First-principles data

Compound & Symmetry & Case & Method & Remark & Result & experimental value \\
\hline
B2 CoFe & Pm-3m & (110) surface, 11.9 Å film & MEAM (force field) & - & surface energy 2.47 J m-2 & - \\
LaMg2In9 & #164 & - & PET-OMAD-S (machine-learned potential) & - & G_Hill 6.98 GPa; Young's modulus (Voigt–Reuss–Hill average) 19.89 GPa; maximum phonon frequency at Γ (simulation cell) 156.8 1/cm; LaIn3–MgIn3 mixing energy (Pm-3m endmembers as reference) 21.71 meV per atom; ν (Hill average) 0.424; polycrystalline longitudinal sound velocity 2.780 km s⁻¹ & - \\
Ge4Si3C & P3m1 & - & PBE+rVV10L & doubtful & mean density of states in a window of roughly ±0.2 eV centred on EF 0.073 states/eV per atom & - \\
Ba3SrMo4O16 & #1 & - & PBE & - & computed width of the largest electronic gap close to EF 3.884 eV; computed electronic gap between occupied and empty levels 3.884 eV & - \\
Cd2PI & #160 & (11-20)-oriented surface, 8.7 Å slab & HSE06@PBE & - & computed bandgap energy 2.15 eV & - \\
SnPbS2 & #123 & (110)-oriented surface, 8.8 Å slab & vdW-DF-cx & - & computed direct band gap 0.249 eV & - \\
NiCu2 & #139 & - & PBE & - & cell parameter a 2.537 angstrom; unit-cell parameter c 10.74 angstrom & - \\
trigonal Mg3Bi2 & - & Ag_Mg (6-fold site), 1 of 18 replaced & SCAN & doubtful: it includes the strain energy of another functional's geometry & energy of substitution 1.28 eV & - \\
Al2O3 & #148 & (11-20)-oriented surface, 7.2 Å slab & PBE0@PBE & - & computed bandgap energy 6.11 eV & bulk Al2O3 (α, R-3c): band gap 8.8 eV (direct) \\
PtPdGeSi & #26 & (010)-oriented surface, 18.5 Å slab & PBE & - & mean nearest-neighbour distance 2.440 angstrom; slab thickness between the outermost nuclei 17.13 angstrom; shortest nearest-neighbor distance 2.339 angstrom & - \\
BiSbTe3 & #160 & freestanding sheet, 1L nanosheet & PBE+D3 & doubtful: it includes the strain energy of another functional's geometry & formation energy -0.09 eV per atom & - \\
NbMoAs4 & #12 & - & PBE & - & shortest nearest-neighbor distance 2.767 angstrom & - \\
LuF3 & #164 & (11-20)-oriented surface, 5.8 Å slab & PBEsol & - & ionization potential (IP) 8.29 eV & - \\
rutile-type SiO2 & - & - & PBE & - & atomic volume 8.1 Å³ per atom & volume 7.75 Å³/atom (diffraction) \\
BiSb3Se2Te4 & - & Sn substituting for Sb (site 1 of 3) in a sheet, 1 in 6 & PBEsol & - & cell parameter a 4.172 angstrom; b 7.244 angstrom; z_max − z_min of the atomic positions 7.063 angstrom; doped-site bond distance d_avg, averaged over the 6 nearest neighbours 2.958 angstrom; relative variation of the area per atom 0.083 % & - \\
GaAlAsBi & #160 & (11-20)-oriented surface, 6.3 Å slab & LDA & - & mean nearest-neighbour distance 2.510 angstrom; slab thickness between the outermost nuclei 5.035 angstrom; shortest nearest-neighbor distance 2.422 angstrom & - \\
TaMoSe2Te2 & #1 & P_Se (site 3 of 4), 1 of 8 replaced & PBE+D3(BJ) & doubtful & mean density of states in a window of roughly ±0.4 eV centred on EF 0.549 states/eV per atom & - \\
SiGe2N4 & P21/m & (010) surface, 7.6 Å film & WC & - & electron affinity 4.83 eV & - \\
BPS4 & #82 & (100)-oriented surface, 13.2 Å slab & PW91 & doubtful: it includes the strain energy of another functional's geometry & surface energy 0.47 J m-2 & - \\
RhF3 & R-3c & (11-20) surface, 4.9 Å film & BLYP & - & electron affinity 6.46 eV & - \\
SnGe5N8 & #6 & neutral V_Ge (site 4 of 5), 28-atom cell, μi = μi(pure element) & PET-OMat-S (machine-learned potential) & - & E_f 8.67 eV & - \\
Ge2Sb2S5 & #164 & - & rev-vdW-DF2 & - & cell parameter a 3.873 angstrom; unit-cell parameter c 15.49 angstrom; density ρ 4.531 g/cm^3; mean nearest-neighbour distance 2.691 angstrom; average interlayer distance d 15.49 angstrom & - \\
HfSiO4 & #65 & (010)-oriented surface, 9.8 Å slab & PBE & - & electron affinity 5.56 eV & - \\
ZrHf2TiN4 & Cm & - & r²SCAN & - & mean density of states in a window of roughly ±0.4 eV centred on EF 0.350 states/eV per atom & - \\
BaPd2PAs & #99 & - & MACE-MPA-0 (machine-learned potential) & - & atomic volume 21.8 Å³ per atom & - \\
TaVNb2O10 & #8 & - & HSE06 & - & computed bandgap energy 2.27 eV & - \\
CuPt-ordered InGaP2 & #160 & (11-20)-oriented surface, 8.0 Å slab & LDA & - & electron affinity 4.23 eV & - \\
Al3InP2Sb2 & #8 & (010)-oriented surface, 8.4 Å slab & r²SCAN & - & electron affinity 4.05 eV & - \\
In2SeS & #160 & freestanding sheet, N = 2 layers & optB88-vdW & doubtful & electron affinity 4.78 eV & - \\
KFe2As2 & #139 & - & PBEsol & - & magnetic moment 0.31 Bohr magnetons per atom & - \\
TaNiB2 & #62 & (001)-oriented surface, 12.2 Å slab & r²SCAN & - & surface energy 3.13 J m-2 & - \\
AlB3P2As2 & #160 & (11-20)-oriented surface, 6.8 Å slab & PBE+D3(BJ) & - & ionization potential (IP) 5.14 eV & - \\